Calculated properties

With DFT-HSE06, we obtain for MnFeGa in Pnma a magnetization M of 2.16 Bohr magnetons per atom. With rSCAN, we obtain for RbCuInF6 in P312 a magnetization M of 0.11 Bohr magnetons per atom. Calculations on RhCo2Cu2Al in Imm2 with rMS-RPBEl yield a magnetization M of 0.63 Bohr magnetons per atom. Calculations on VCo in Pm-3m (ε_[111] = +3%, uniaxial) with WC yield a magnetization M of 0.91 Bohr magnetons per atom. With DFT-r2SCAN, we obtain for Y2Ni3MnGe4 in P-4m2 (ε_biax = -0.8% in the (001) plane) a magnetization M of 0.36 Bohr magnetons per atom. Calculations on MnRhCoGe in F-43m (ε_[111] = -1%, uniaxial) with DFT-PBEsol yield a magnetization M of 1.25 Bohr magnetons per atom. Experiment gives MnRhCoGe (LiMgPdSn-type (Y-type) cubic Heusler, F-43m) a saturation moment per atom of 1.225 μB (5 K, vibrating sample magnetometry up to 50 kOe). With DFT-r2SCAN, we obtain for CrTaF6 in P4/mmm (ordered P4/mmm structure with 67% unlike-atom pairs) a magnetization M of 0.38 Bohr magnetons per atom. With DFT-PBEsol, we obtain for Cd4MnS4Se in I-4 (AFM, alternating (101) planes) a magnetization M of 0.00 Bohr magnetons per atom. With SCAN+rVV10, we obtain for KFeO6I in P312 (at 5 GPa) a magnetization M of 0.22 Bohr magnetons per atom. With DFT-PBEsol, we obtain for C14 ZrMn2 in P63/mmc (spins ferromagnetic) a magnetization M of 0.34 Bohr magnetons per atom. With DFT-PBEsol, we obtain for NiTiO3 in R32 (R32 order with 12% unlike pairs) a magnetization M of 0.35 Bohr magnetons per atom. In experiments on NiTiO3 (R-3), the saturation moment per atom is 0.446 μB (in a saturating field, 1.5 K, pulsed-field magnetisation). Calculations on RbTiBr3 in P63/mmc (ε_biax = -0.8% in the (11-20) plane) with DFT-r2SCAN (remark: doubtful: the k-mesh, or the interpolation on it, may be too coarse) yield a magnetization M of 0.28 Bohr magnetons per atom. With PBEsol+SOC, we obtain for plutonium in Fm-3m (remark: not the ground state) a magnetization M of 3.71 Bohr magnetons per atom. Calculations on VHg in Pm-3m with DFT-PBEsol (remark: not the ground state) yield a magnetization M of 1.02 Bohr magnetons per atom. With DFT (LDA), we obtain for CmPt2 in Fd-3m a magnetization M of 2.30 Bohr magnetons per atom. Calculations on ScNiO3 in R3c with rSCAN yield a magnetization M of 0.20 Bohr magnetons per atom.